ordered ScSe₀.₅S₀.₅ in R3̄m, no. 166 by HISS => calculated VBM–CBM gap 0.00 eV
ordered Al₀.₅In₀.₅GaS₂Se in P1, no. 1 by DD-RSH-CAM => calculated VBM–CBM gap 2.10 eV
Na₅PS in P4/mmm, no. 123 by evGW@r2SCAN => calculated VBM–CBM gap 2.16 eV
ordered Cd₀.₄Mg₀.₆S₀.₄Te₀.₆ in R3m, no. 160 by AM05 => calculated VBM–CBM gap 0.72 eV
AlPt₂Hf₂Sb in I4̄2d, no. 122 by r2SCAN+D3(BJ) => calculated VBM–CBM gap 1.17 eV
Na2BaSiTe4 in I-42m, on the lattice of Na2BaSiSe4 by HSE => calculated VBM–CBM gap 1.42 eV
ZnCa₂O₃ in Immm, no. 71, keeping the Sr₂ZnO₃ lattice by HSE => calculated VBM–CBM gap 2.43 eV
AlGa₃In₂As₆ in Pmm2, no. 25 by HSE => calculated VBM–CBM gap 1.03 eV
Bi₃Ga₂In in I4̄m2, no. 119 by GGA-PBEsol => calculated VBM–CBM gap 0.00 eV
ordered GaP₀.₇₅As₀.₂₅ in Pmm2, no. 25 by AM05 => calculated VBM–CBM gap 1.34 eV; vs lab value: GaP0.75As0.25 (alloy, F-43m): band gap = 2.12 eV (300 K, indirect, single-crystal epitaxial film, optical measurement)
CuRb₂Cs₃Sb₂ in R3̄m, no. 166 by DFT-LDA => calculated VBM–CBM gap 0.71 eV
strontium hexafluoroplumbate(IV) in R3̄m, no. 166, keeping the SrGeF₆ lattice by PBEsol+U => calculated VBM–CBM gap 3.26 eV
CoAgInSe3 in Cm by PBEsol+SOC (remark: not the ground state) => calculated VBM–CBM gap 0.00 eV
TiNiP in P-6m2 by HSE => calculated VBM–CBM gap 0.00 eV
Rb2CdF4 in I4/mmm, -0.8% biaxial strain in the (001) plane by WC => calculated VBM–CBM gap 3.77 eV
TeOCl₂ in Pca2₁, no. 29 by HSE06+D3(BJ) (remark: doubtful: it relaxed to a cell whose proportions differ from the given one's by over 8%) => calculated VBM–CBM gap 3.81 eV
MgZn2Cl6 in C2/m by r2SCANh => calculated VBM–CBM gap 5.92 eV
anatase TiO2 in I41/amd, +3% shear strain between [001] and [100] by HSE => calculated VBM–CBM gap 3.61 eV; vs lab value: unstrained TiO2 (anatase, I41/amd): band gap = 3.3 eV (298 K, stated as direct)
IrCoTi₂La in Cmcm, no. 63 by HSE => calculated VBM–CBM gap 0.00 eV
layered hexagonal MoMgN₂, -0.8% uniaxial deformation along [112̄0] by DD-r2SCANH => calculated VBM–CBM gap 1.31 eV
PbSi₅C₆ in P31m, no. 157 by evGW0@r2SCAN => calculated VBM–CBM gap 2.82 eV
V₂WTaC₄ in P3m1, no. 156 by HSE => calculated VBM–CBM gap 0.00 eV
PbTi₂Zr₂As in I4mm, no. 107 by r²SCAN => calculated VBM–CBM gap 0.00 eV
Lu2S3 in Fddd by HSE => calculated VBM–CBM gap 2.47 eV; vs lab value: Lu2S3 (R-3c): band gap = 3.2 eV